Calculated properties

Formula  Symmetry  System  Method  Remark  Result  measured
LiNbO$_{3}$  Pm$\bar{3}$m  -  DFT (PBEsol)  -  cell length a 3.924 angstrom; mass per unit volume 4.064 g/cc; average nearest-neighbor distance 2.124 angstrom; closest interatomic contact involving niobium 1.962 angstrom  LiNbO3 (R3c): density = 4.63 g/cm³ (single crystal)
B2 MgSc  Pm$\bar{3}$m  optimized from the CsCl prototype  DFT (PBE)  -  atomic volume 24 Å^3/atom  -
ordered W$_{0.25}$Mo$_{0.75}$N  P$\bar{3}$m1  ε_[0001] = -2.25%, uniaxial  r2SCAN meta-GGA  -  cell length a 2.864 angstrom; c 11.21 angstrom; mass per unit volume 11.01 g/cc; average nearest-neighbor distance 2.151 angstrom; minimum first-shell distance around N 2.131 angstrom; largest N–ligand distance in the first coordination shell 2.196 angstrom  -
Nb$_{4}$CN$_{3}$  Amm2  Amm2 configuration  DFT (PBEsol)  doubtful: it includes the strain energy of another functional's geometry  energy relative to the ordered Cmm2 structure -1.779 meV/atom  -
ordered GaTe$_{0.125}$Se$_{0.875}$  P3m1  -  HSE06@PBE  -  theoretical minimum direct band gap 1.218 eV  -
ordered Ge$_{1.5}$Si$_{1.5}$N$_{4}$  R$\bar{3}$m  -  HSE06@PBE  -  theoretical bandgap energy 3.9 eV  -
Sc2FeO3S  P-6m2  spins ferromagnetic  DFT (PBEsol)  -  total magnetic moment per atom 0.5 μ_B/atom  -
CrPS$_{4}$  C2/m  -  RPBE  -  maximum atom-resolved spin moment 2.659 μ_B  ordered moment = 2.8 μB (for Cr, 3 K, neutron powder diffraction)